First-principles data

NbMn (space group R-3m) / DFT (PBE) / lattice parameter a: 2.981 Å / lattice parameter c: 11.63 Å / calculated density: 8.230 g/cm³ / average nearest-neighbor distance ⟨dNN⟩: 2.592 Å / separation of the closest pair of atoms: 2.592 Å
NbWS3Se (space group P3m1), neutral S-on-W antisite, 24-atom cell / PBE+D3(BJ) / mean radial displacement of the defect's first coordination shell (positive outward): 0.070 Å / largest displacement of a host atom: 0.140 Å
molybdomenite (PbSeO3), (001) surface plane, 19.2-Å-thick slab / r2SCAN meta-GGA / ionization potential (IP): 5.82 eV
orthorhombic Rb2S3 (space group Cmc2_1), (100) surface plane, 11.3-Å-thick slab / DFT (PBE) / electron affinity: 3.06 eV
HfNI (space group R-3m), sheet, 1 layer / PBE+D3(BJ) / ionization potential (IP): 4.97 eV
Nb3VC2N2 (space group P3m1), Cl substituting for C (next to 3 Nb and 3 V), 25% Cl / DFT (PBEsol) / near-Fermi-level density of states (DOS, window half-width ≈ 0.4 eV): 0.599 states/eV per atom / spin polarisation in the vicinity of the Fermi level: 10.71 % / net spin magnetization integrated over the cell: 1.692 μ_B / maximum site-projected spin moment: 0.904 μ_B
MoWS4, sheet / r2SCAN meta-GGA / electron affinity: 4.26 eV
monoclinic Ga3AsSb2 (space group Cm), indium-on-gallium substitution (next to 2 As and 2 Sb), on 1 of 15 sublattice sites / DFT (PBEsol) / lattice parameter a: 7.338 Å / b-axis length: 12.71 Å / lattice parameter c: 4.235 Å / mean distance between the dopant and its 4 nearest neighbours: 2.718 Å / relative change in volume per atom: 1.405 %
tetragonal FeTiSb4 (space group I422), (100) surface plane, 10.0-Å-thick slab / DFT (PBE) / surface formation energy: 0.59 J/m2
MgO / DFT (PBE) / atomic volume: 9.6 Å3/atom [measured: volume 9.34 Å³/atom (diffraction)]
rhombohedral NbBiLi2O6 (space group R-3), (11-20) surface plane, 7.7-Å-thick slab / vdW-DF-cx / electron affinity: 5.97 eV
rhombohedral Zr5C2N3 (space group R-3m), hafnium-on-zirconium substitution (next to 6 N), with 20% hafnium / r2SCAN meta-GGA / near-Fermi-level density of states (DOS, window half-width ≈ 0.4 eV): 0.238 states/eV per atom
tetragonal InScN2 (space group I4_1/amd) / PET-MAD-S 1.6 (machine-learned potential) (remark: without LO-TO splitting) / highest-frequency Γ mode without LO–TO splitting: 507 1/cm
MoRu (space group P-6m2), (11-20) surface, 6.8 Å film / DFT (PBEsol) / average nearest-neighbor distance ⟨dNN⟩: 2.582 Å / slab thickness d between the centres of the outermost atoms: 5.284 Å / separation of the closest pair of atoms: 2.556 Å
hexagonal InTe (space group P6_3/mmc), freestanding sheet, layer count 2 / HSE06@PBE / calculated electronic band gap: 1.44 eV [measured: InTe (P63/mmc): band gap 2.1 eV (film, 1 layer, scanning tunnelling spectroscopy)]
monoclinic Al4Co3 (space group C2/m), (110) surface plane, 10.9-Å-thick slab / WC / workfunction: 4.36 eV
tetragonal Hf2TiZrC2N2 (space group P4/mmm), neutral titanium vacancy defect, calculated in a cell of 32 atoms / r2SCAN meta-GGA / mean radial displacement of the defect's first coordination shell (positive outward): 0.147 Å / largest displacement of a host atom: 0.163 Å
CSi3 (space group P3m1), (11-20) surface, 6.8 Å film / PW91 / ionization potential (IP): 4.80 eV
K3NaTeSeO6 (space group P3) / SevenNet-l3i5 (machine-learned potential) / atomic volume: 18.8 Å3/atom
rhombohedral InCdScO4 (space group R3m), germanium-on-indium substitution, on 1 of 4 sublattice sites / DFT-LDA / lattice parameter a: 3.382 Å / lattice parameter c: 27.50 Å / mean distance between the dopant and its 6 nearest neighbours: 1.983 Å / relative change in volume per atom: -1.706 %
HfO2, (101)-oriented film, ca. 9 Å thick, outermost oxygen exchanged for sulfur / DFT (PBE) / ionization potential (IP): 7.30 eV
tetragonal AgZr2 (space group I4/mmm) / EAM (force field) (remark: doubtful: it relaxed to a cell whose proportions differ from the given one's by over 8%) / atomic volume: 21.4 Å3/atom [measured: volume 21.08 Å³/atom (diffraction)]
rhombohedral In2CS (space group R3m), (11-20) surface plane, 7.6-Å-thick slab / DFT (PBE) / electron affinity: 4.30 eV
NaAgClBr (space group R3m), (11-20) surface, 8.1 Å film / DFT (PBEsol) / calculated Eg (direct): 2.349 eV